Computed values

According to r2SCAN+U+V (U and V by linear response), NaCuNiF6 (Pc) (element: Cu) has a DFT+U+V bandgap Eg (r2SCAN functional) of 2.50 eV.
According to HSE06, Be2SiO4 (I-42d) has a calculated bandgap of 8.06 eV. In the lab, Be2SiO4 (R-3) shows a band gap of 8.5 eV (single crystal, 300 K, estimate from VUV reflection and luminescence excitation spectra).
According to HSE06+D3, YOCl (Pmmn) has an atomic volume of 21.0 A^3/atom. In experiments on YOCl (P4/nmm), the volume is 16.75 Å³/atom (diffraction).
At the r2SCAN+rVV10 level, KAgO2 (Imma) shows a formation energy per atom of -0.78 eV/atom.
According to HSE06, SrZrN2 (I-42d) has a calculated direct gap Eg^dir of 3.40 eV.
According to r2SCAN, Y6Co2In (Immm) has a mass per unit volume of 5.47 g cm⁻³, an energy relative to the most stable decomposition products of 5 meV per atom, an energy of cohesion of 4.29 eV/atom and a total density of states (TDOS) at EF of 0.67 per eV per atom.
According to PBE, MgV2H7 (R-3m) has a formation energy per atom of -0.08 eV/atom.
According to r2SCAN+rVV10, HfSeS (P3m1) has an atomic volume of 23.8 A^3/atom.
At the PBE level, GeAs2O4F2 (P-1) shows a calculated bandgap of 4.41 eV.
At the r2SCAN+rVV10 level, TlAg2SrTe4 (I4mm) shows a magnetic moment of 0.00 Bohr magnetons per atom.
At the r2SCAN level, Mg3Sn (Pm-3m) shows an atomic volume of 22.1 A^3/atom.
At the PBEsol level, Ca4Ag4Al (I4/mmm) shows a mass per unit volume of 4.48 g cm⁻³ and a total density of states (TDOS) at EF of 0.66 per eV per atom.
According to r2SCAN+D4, IrTeCl (Pmmn) has an atomic volume of 23.6 A^3/atom.
According to r2SCAN, ZrIrSn (P-62c) has a mass per unit volume of 11.59 g cm⁻³, an energy relative to the most stable decomposition products of -163 meV per atom, an energy of cohesion of 6.19 eV/atom and a total density of states (TDOS) at EF of 0.42 per eV per atom.
According to HSE06, BiPO4 (I41/amd) has a calculated direct gap Eg^dir of 6.09 eV.
According to r2SCAN+U, A-site-ordered perovskite CeCu3Cr4O12 has a formation energy per atom of -2.04 eV/atom.
According to r2SCAN+U+rVV10, Ca4FeO5 (C2/m) has a magnetic moment of 0.00 Bohr magnetons per atom.
At the HSE06 level, TlCuF3 (P4/mmm) shows a calculated direct gap Eg^dir of 1.48 eV.
At the r2SCAN level, Ti4VSiSb2 (I4/mcm) shows a mass per unit volume of 6.31 g cm⁻³, an energy of cohesion of 4.80 eV/atom and a total density of states (TDOS) at EF of 0.902 per eV per atom.
At the PBE level, gamma-ZrH shows a magnetic moment of 0.00 Bohr magnetons per atom.
At the the Bethe-Salpeter equation (on r2SCAN's bands, from HSE06's gap) level, NbOF3 (I4) (gap: HSE06) shows an excitation energy of the lowest bright exciton (using the HSE06 band gap) of 3.92 eV.
According to HSE06, RbYS2 (R-3m) has a calculated direct gap Eg^dir of 4.02 eV.
According to r2SCAN+rVV10, CrTeI (Pmma) has a calculated bandgap of 0.00 eV.
At the PBE level, ZrF4 (Im-3m) shows an atomic volume of 20.0 A^3/atom. Measurements on ZrF4 (P42/m) find a volume of 12.04 Å³/atom (293 K, diffraction).
At the r2SCAN level, Li3CoMnO5 (C2/m) shows a calculated bandgap of 1.69 eV.
At the HSE06 level, Mn2TlAsTe (I4mm) shows a maximum local magnetic moment of 4.29 μB, a magnetization of 0.00 T and an energy of the lowest non-ferromagnetic order relative to the ferromagnetic state of -271 meV per magnetic atom.
At the r2SCAN level, tetragonal Heusler Pt2MnGa shows a maximum local magnetic moment of 3.99 μB, a magnetization of 0.87 T, a magnitude of the spin polarisation of the Fermi-level density of states of 18 % and an energy of the lowest non-ferromagnetic order relative to the ferromagnetic state of 51 meV per magnetic atom.
According to PBEsol, SmZrSb (I4/mmm) has a Hubbard-I f-to-conduction-band excitation energy of 5.4 eV.
According to r2SCAN, LaNiSb2 (P4/nmm) has a magnetic moment of 0.00 Bohr magnetons per atom.
At the r2SCAN level, La2MgO4 (Cmce) shows an atomic volume of 13.7 A^3/atom.
At the r2SCAN+rVV10 level, RbCoGe2O6 (R3) shows a shear modulus G of 41 GPa and a Young's modulus E of 104 GPa.
According to r2SCAN, Lu2Sc2Ni2C5 (Pmm2) has a formation energy per atom of -0.53 eV/atom.